DFT results

- L12 MnNi3 (Pm-3m), +1% uniaxial strain along [001]: DFT (PBEsol) DOS within ~0.2 eV of EF 1.134 states/eV per atom, mean Fermi velocity ⟨vF⟩ 2.393 10⁵ m/s, spin polarisation near the Fermi level 13.82 %, largest on-site spin moment 3.057 μB, strain energy 0.587 meV/atom, σ_uniaxial (tensile > 0) 1.803 GPa [measured: unstrained MnNi3 (Pm-3m): ordered moment = 3.15 μB (for Mn, atomically ordered alloy, approximate value)]
- ZnTiPt6 (P4/mmm): r2SCAN-L formation energy per atom -0.64 eV atom⁻¹
- ordered In0.5Al0.5S (Cc, monoclinic): DFT-LDA hole effective mass (harmonic mean over directions) 0.487 m_0
- In4BSb5 (Imm2, orthorhombic), +1% biaxial strain parallel to (001): PET-OMAD-S (machine-learned potential) (remark: without LO-TO splitting) maximum zone-center phonon frequency (no LO-TO splitting) 515 cm-1
- RbK2H2F (I4/mmm), +0.75% biaxial strain in the (001) plane: optB88-vdW V/N 22.3 Å3/atom
- Ti2Mo2S5Se3 (P3m1): BEEF-vdW (remark: doubtful: it includes the strain energy of another functional's geometry) formation energy per atom -0.93 eV atom⁻¹
- AlSc2Mg (Fm-3m, cubic): PET-OMAD-S (machine-learned potential) compression modulus 61 GPa
- InAl2NAs2 (P3m1): DFT-LDA calculated VBM–CBM gap 0.00 eV
- NiCoGeSi (Pmc2_1, orthorhombic), constrained to the PdNiGeSi lattice: r2SCAN meta-GGA DOS within ~0.2 eV of EF 0.358 states/eV per atom
- Ta2ZrVN4 (P4mm): MACE-MPA-0 (machine-learned potential) (remark: not the ground state) c44 70.20 GPa, ν_VRH 0.351, aggregate compressional wave velocity VP 6.375 km s⁻¹, polycrystalline transverse sound velocity 3.050 km s⁻¹, elastic Debye temperature θD 462.0 K
- In4Sc3Lu (I4/mmm, tetragonal): DFT (PBEsol) DOS within ~0.2 eV of EF 0.875 states/eV per atom
- CdPbAg2Cl6 (R3, rhombohedral): MACE-MPA-0 (machine-learned potential) V/N 27.1 Å3/atom
- LuZnAsO (R-3m): MACE-MPA-0 (machine-learned potential) (remark: without LO-TO splitting) maximum zone-center phonon frequency (no LO-TO splitting) 453 cm-1
- SnCuYSe2S (Cc, monoclinic), +2.4% biaxial strain parallel to (100): r2SCAN meta-GGA V/N 24.9 Å3/atom
- chalcopyrite SnZnAs2 (I-42d, tetragonal): HSE12s calculated direct band gap 0.786 eV [measured: band gap = 0.7 eV (polycrystal, thermal gap from Arrhenius slope of high-temperature conductivity)]
- hexagonal Sb2Te, -0.75% biaxial strain parallel to (10-10): rVV10 frequency of the lowest Γ-point optical mode (negative values denote imaginary frequencies) 26.85 cm-1